First-principles data

crystal  space group  case  theory  remark  result  measured
FeCoPt2  Imm2  -  r2SCAN+rVV10  -  enthalpy of formation -0.27 eV per atom  -
Fe2Ni2N  P4/mmm  -  r2SCAN with spin-orbit coupling, self-consistent  -  MCA constant K from self-consistent r2SCAN calculations 1.45 MJ/m³; MCA energy per magnetic atom calculated self-consistently with r²SCAN 0.159 meV  -
LiTiO(AsO₄)  Aem2, No. 39  -  r²SCAN  -  V/N 11.8 Å³ per atom  -
PrCuSb₂  P4/nmm, No. 129  -  r2SCAN+rVV10  4f moments left out  total magnetic moment per atom 0.00 μB per atom  saturation moment per atom 0.35 μB (layered tetragonal, single crystal, in a saturating field, along c, 3 K, SQUID magnetisation)
cubic ScN  -  start: r²SCAN  G0W0@r2SCAN  -  min. E_g^dir (G0W0, r2SCAN start) 2.11 eV; difference between the direct and fundamental band gaps (G0W0 from r2SCAN) 1.02 eV  smallest direct gap 2.1 eV (rock-salt)
BaPtGe₃  I4mm, No. 107  -  PBE  -  total magnetic moment per atom 0.00 μB per atom  -
Sr₂La₂Ni₂O₇  C2/m, No. 12  -  r2SCAN+U  -  volumetric mass density 6.24 g/cm3; E_compound − E_competing phases 33 meV atom⁻¹  -
Zr2TlC  P63/mmc  -  r²SCAN  -  V/N 18.6 Å³ per atom  -
PbSb2O6-type CaSb2O6  P-31m  -  AFQMC on cohesion (with the RPA's size correction)  -  cohesive energy from auxiliary-field quantum Monte Carlo 4.70 eV per atom; relative correlation contribution to the cohesive energy 47 %  -
PdRhS2I2  C2/m  -  HSE06  -  calculated band gap 0.60 eV  -
V₃RhB₄  Pmmm, No. 47  -  PBE  -  bulk modulus K 264 GPa  -
BaHfF6  Fm-3m  -  r²SCAN  -  volumetric mass density 3.66 g/cm3; cohesive energy of the solid 5.83 eV per atom  -